First-principles data

Task: estimate the SevenNet-0 (machine-learned potential) result for cubic trichromium silicide (Fm-3m, no. 225) (-1.6% uniaxial deformation along [001]).
Answer: volume 11.3 Å³ per atom
Experimentally, unstrained Cr3Si (Pm-3n) has a volume of 11.81 Å³/atom (diffraction).

Task: estimate the WC result for orthorhombic Pb2ZnSSe2 (Imm2, no. 44) (remark: doubtful: it includes the strain energy of another functional's geometry).
Answer: formation energy -0.45 eV per atom

Q: What does DFT (PBEsol) give for monoclinic Sc5Nb2O12 (C2/m, no. 12) ((100)-plane biaxial strain: -1.5%, cell clamped out of plane)?
A: The density of states within about 0.4 eV of the Fermi level is 0.056 states/eV per atom, the energy relative to the unstrained cell is 6.460 meV/atom and the mean in-plane stress, positive in tension is -6.339 GPa.

Task: estimate the HISS result for tetragonal Au2MnGeS4 (I-4, no. 82) (at the lattice parameters of Ag2MnGeS4).
Answer: computed band gap 1.73 eV

Q: What does r2SCAN+SOC give for orthorhombic BeZnCd2SeTe3 (Amm2, no. 38)?
A: The volume is 28.6 Å³ per atom.

Q: What does PBEsol on HSE06 bands with spin–orbit coupling give for Ge2Si (I-4m2) (+4.5% shear strain between [001] and [110]) (remark: doubtful)?
A: The electron mobility at 300 K (mean over directions) is 479.6 cm²/(V s).

Task: estimate the DFT (r2SCAN) result for monoclinic ordered GaP0.2Sb0.8 (Cm, no. 8).
Answer: volume 26.9 Å³ per atom

Q: What does DFT (PBEsol) give for cubic MgTi2O4 (Fd-3m, no. 227) (+2% uniaxial deformation along [001])?
A: The volume is 10.7 Å³ per atom.